At the PET-OMat-S (machine-learned potential) level, NiCo3 (Pm-3m) (on the lattice of MoCo3) shows a wavenumber of the lowest-lying optical phonon at the Brillouin zone centre (negative if imaginary) of 153.0 cm⁻¹.

At the LDA level, Ge2 Lu1 O7 Sc1 (C2) shows a computed bandgap energy of 4.00 eV.

According to SOGGA, CsMgH2F (P4/mmm) has a θD^el of 393.0 K.

According to LDA, MgH4O2Cl2 (C2/m) (remark: doubtful: it includes the strain energy of another functional's geometry) has an E_f of -1.60 eV per atom. When it is measured, the formation enthalpy is -1280 kJ/mol (298.15 K, solution calorimetry).

At the r²SCAN-L level, Mg2 Sn2 Sr1 (I4/mmm) (-1.2% [110] uniaxial strain) shows an average volume per atom of 27.8 Å^3/atom.

According to SevenNet-l3i5 (machine-learned potential), Be1 Te3 Zn2 (P3m1) has an average volume per atom of 27.5 Å^3/atom.

According to r²SCAN, Cr1 Rh1 (Pmma) has an average DOS within approximately ±0.2 eV of the Fermi level of 1.008 states/eV per atom and a Fermi velocity averaged over the Fermi surface of 3.565 10⁵ m/s.

At the HSE06+D3 level, CdI2-type NiO2 (+1.6% strain along [1-100], no Poisson relaxation) shows an average nearest-neighbour interatomic distance of 1.851 angstrom, a shortest center-to-vertex distance in the Ni coordination polyhedron of 1.851 angstrom and a longest Ni–neighbour distance in the first coordination sphere of 1.857 angstrom.

According to r²SCAN+SOC, Cd4Mg3Se2Te5 (R3m) (on the lattice of Hg4Mg3Se2Te5) has a computed smallest valence-to-conduction band gap at the same k-point of 0.855 eV.

At the SevenNet-l3i5 (machine-learned potential) level, B1 C1 In2 Ir2 Ni4 (I4/mmm) (remark: without LO-TO splitting) shows a highest Γ-point phonon frequency of 684 cm⁻¹.

According to PBEsol, B4 Ta1 Zr1 (P6/mmm) (2/2 SL) has an average volume per atom of 9.5 Å^3/atom.

At the PET-OMat-S (machine-learned potential) level, C2 Hf4 P1 Sb1 (P-6m2) shows an average volume per atom of 16.3 Å^3/atom.

According to PET-MAD-S 1.6 (machine-learned potential), PtCuAl6 (P4/mmm) has a B0 of 117 GPa.

At the r²SCAN level, Mo1 Nb3 Ti4 (P4/mmm) shows a volumetric mass density of 6.912 g/cm³, an average nearest-neighbour interatomic distance of 2.777 angstrom, an a of 3.183 angstrom, a unit-cell parameter c of 13.43 angstrom and a first-shell ⟨d⟩ at the Ti site of 2.918 angstrom.

At the PBEsol level, ordered Ba0.5Sr0.5FeS3 (Fm-3m) shows a wavenumber of the lowest-lying optical phonon at the Brillouin zone centre (negative if imaginary) of -96.18 cm⁻¹.

At the PET-OMat-S (machine-learned potential) level, Ba1 O6 Ta2 (P-31m) ((0001) plane strained biaxially by +1.6%) shows an average volume per atom of 16.4 Å^3/atom.

According to PBEsol, Mn2 O6 Zr1 (P-31m) (remark: not the ground state) has a net magnetic moment μ of 0.67 μB per atom.

At the r²SCAN level, Ag1 Cu2 I4 (P-42m) ((001) plane strained biaxially by -2.4%) (remark: without LO-TO splitting) shows a highest Γ-point phonon frequency of 162 cm⁻¹.

At the MACE-MPA-0 (machine-learned potential) level, TiS (Cmcm) shows an average volume per atom of 14.8 Å^3/atom. Experimentally, TiS (R-3m) has a volume of 14.86 Å³/atom (diffraction).

According to PET-OMat-S (machine-learned potential), Cu3Al (Imm2) (on the lattice of Ag3Al) has a wavenumber of the lowest-lying optical phonon at the Brillouin zone centre (negative if imaginary) of 52.00 cm⁻¹.

At the HSE06 level, Pd4 Se1 (P-42_1c) ((001) plane strained biaxially by -3%) (remark: without LO-TO splitting) shows a highest Γ-point phonon frequency of 243 cm⁻¹.

At the PBEsol level, F1 O3 Se1 Y1 (P2_1/m) (remark: without LO-TO splitting) shows a highest Γ-point phonon frequency of 838 cm⁻¹.

According to HSE06, Ga1 P1 Pt5 (P4/mmm) (-4.5% [110] uniaxial strain) (remark: without LO-TO splitting) has a highest Γ-point phonon frequency of 380 cm⁻¹.

At the PET-OMAD-S (machine-learned potential) level, Ni2 Pd1 Sn1 (P4/mmm) shows a θD^el of 365.6 K.